{"compound": "zinc-blende InAs", "space_group": "F-43m", "method": "PBE0", "calculated energy gap [eV]": 0.52, "experimental value": "band gap 0.3 eV (zincblende, 300 K, scanning tunneling spectroscopy)"}
{"compound": "ordered In₀.₂Ga₀.₄Al₀.₄As", "space_group": "R3m", "method": "AM05", "calculated energy gap [eV]": 0.26}
{"compound": "TcN (technetium nitride)", "space_group": "Pm3̄m", "system": "under 1.5 GPa pressure", "method": "DFT-PBE", "calculated energy gap [eV]": 0.00}
{"compound": "In1 Sb1 Te3", "space_group": "C2/m", "method": "r2SCAN+rVV10", "calculated energy gap [eV]": 0.00}
{"compound": "ordered Hf₀.₂₅Ti₀.₇₅Si", "space_group": "Pmc2₁", "method": "DFT-PBEsol", "calculated energy gap [eV]": 0.00}
{"compound": "CuSn₂CdO₄ (copper tin cadmium oxide)", "space_group": "Pm", "method": "revTPSS", "calculated energy gap [eV]": 0.00}
{"compound": "ordered In₀.₇₅Ga₀.₂₅Se", "space_group": "P3m1", "system": "+2% [112̄0] uniaxial strain", "method": "PBEsol+D3(BJ)", "remark": "doubtful: the gap is so narrow that the bands may be crossed or inverted", "calculated energy gap [eV]": 0.12}
{"compound": "Mg3 Se1 Te2", "space_group": "P3m1", "system": "-1% (0001) biaxial strain", "method": "HSE06@PBE", "calculated energy gap [eV]": 2.64}
{"compound": "h-BN", "space_group": "P63/mmc", "system": "+1% uniaxial strain along [11-20]", "method": "GW (G₀W₀@PBE)", "calculated energy gap [eV]": 5.07, "experimental value": "unstrained BN (hexagonal, P63/mmc): band gap 6.0 eV"}
{"compound": "ordered In₀.₇₅Ga₀.₂₅N", "space_group": "Pm", "method": "PBEsol0", "calculated energy gap [eV]": 1.70}
{"compound": "Bi1 Ge2 In1 Te5", "space_group": "R3m", "system": "under 3 GPa pressure", "method": "rev-vdW-DF2", "calculated energy gap [eV]": 0.00}
{"compound": "H1 O1 Rb1", "space_group": "Cmcm", "method": "HSE06@PBE", "calculated energy gap [eV]": 4.90}
{"compound": "MgSnN₂ (magnesium tin nitride)", "space_group": "R3m", "system": "in the unit cell of MgGeN₂", "method": "DFT-HSE06", "calculated energy gap [eV]": 1.48, "experimental value": "unstrained MgSnN2 (alloy, Fm-3m): band gap 2.3 eV"}
{"compound": "SnSi6C7", "space_group": "R3m", "method": "DFT-PBE", "calculated energy gap [eV]": 0.77}
{"compound": "Cu-Ni compound Cu₃Ni", "space_group": "I4/mmm", "system": "-2% [100] uniaxial strain", "method": "DFT-PBEsol", "calculated energy gap [eV]": 0.00, "experimental value": "unstrained Cu0.75Ni0.25 (alloy, Fm-3m): band gap 0 eV (metallic, no gap)"}
{"compound": "ferruccite (NaBF4)", "space_group": "Cmcm", "system": "-1% biaxial strain in the (001) plane", "method": "HSE06@PBE", "calculated energy gap [eV]": 10.18}